[vdW-DF3-opt2] B27 FeB: net magnetic moment μ = 0.57 Bohr magnetons per atom; vs measured: saturation moment per atom 0.56 μB (FeB type, bulk magnetic measurements)
[LDA] zinc-blende GaSb (F-43m, no. 216): E_form = -0.13 eV atom⁻¹; vs measured: formation enthalpy -41.9 kJ/mol
[r2SCAN+rVV10] rock-salt CdO: E_form = -1.31 eV atom⁻¹; vs measured: formation enthalpy -258.4 kJ/mol, or -1.339 eV/atom (cubic, 298 K)
[r²SCAN] roaldite (Fe4N): spin magnetic moment of Fe = 3.12 μB; vs measured: ordered moment 2.01 μB (γ', for Fe, Fe(II) face-centre site, neutron or hyperfine field)
[revPBE] Ti3O5(OH)2 (C2/m, no. 12): E_form = -2.35 eV atom⁻¹
[AM05] GdScO3 (Pnma, no. 62) (remark: in its own antiferromagnetic order): net magnetic moment μ = 0.00 Bohr magnetons per atom
[r2SCAN+D3] BaCu2GeS4 (P3121): average volume per atom = 21.2 Å3/atom; vs measured: BaCu2GeS4 (P31): volume 21.65 Å³/atom (diffraction)
[HSE06, corrected for spin-orbit coupling] UO2 (Fm-3m, no. 225): calculated band gap = 2.33 eV; vs measured: band gap 2.0 eV (fluorite)